According to PET-OMat-S (machine-learned potential), rock-salt lead telluride(001) surface (space group Fm-3m) (9.8 Å thin film) has a surface energy γ of 0.17 J/m^2.
At the DFT (PBEsol) level, 4H-Ag (space group P63/mmc) shows a volume of 16.7 Å³ per atom. In experiments on it, the volume is 18.04 Å³/atom (diffraction).
According to r2SCAN meta-GGA, beta-sodium disulfide(11-20) surface (space group P63/mmc) (4.5 Å thin film) has an IP of 3.99 eV.
According to PET-OMat-S (machine-learned potential), a neutral carbon monovacancy (next to 3 C and 1 Si) in SiC3 (space group R3m) (biaxial ε_∥ = -0.75% in (0001) ({111} in cubic indices), 28 atoms/cell, Si-rich chemical potentials) has an energy of formation of 2.49 eV.
At the LAK level, the (001) surface of ZrSnO4 (space group I41/amd) (5.2 Å film) shows a work function of 6.43 eV.
According to HSE06 hybrid DFT, InAl5As6 (space group Cm) has a theoretical maximum bandgap in the neighbourhood of the Fermi energy of 2.336 eV and a theoretical ε(lowest unoccupied) − ε(highest occupied) of 2.336 eV.
According to r2SCAN meta-GGA, ordered In0.5Al0.5BP2 (space group Amm2) has a harmonic average of the effective mass of holes over crystal directions of 0.293 mₑ.
According to DFT (PBE), Fe6Co5Ni (space group Pmmm) has an electronic density of states near the Fermi level (within about 0.4 eV) of 0.842 states/eV per atom, a near-E_F spin polarization of -62.29 % and a largest local spin magnetic moment μ_spin of 2.807 μB.
At the DFT-LDA level, the (010) surface of HfSnO4 (space group Pnc2) (9.8 Å film) (remark: doubtful: it includes the strain energy of another functional's geometry) shows a surface energy γ of 2.22 J/m^2.
According to SevenNet-0 (machine-learned potential), a fluorine-for-oxygen substitution (next to 2 Hf) in ordered Hf0.5Zr0.5O2 (space group P-4m2) (substitution level 1/16) has a ΔE_sub of 0.74 eV.
At the DFT (PBE) level, a neutral silicon monovacancy (next to 4 Ge) in ordered Si0.5Ge0.375Sn0.125 (space group P3m1) (32-site supercell) shows an electronic density of states near the Fermi level (within about 0.4 eV) of 0.172 states/eV per atom.
At the optB88-vdW level, an antimony-for-tin substitution in TiSn2Se6 (space group P-3m1) (substitution level 1/8) (remark: doubtful: the moment doesn't fit the electron count, so bands are partly filled on this k-mesh) shows a total spin moment m_s of the cell of 0.549 μB and a largest local spin magnetic moment μ_spin of 0.064 μB.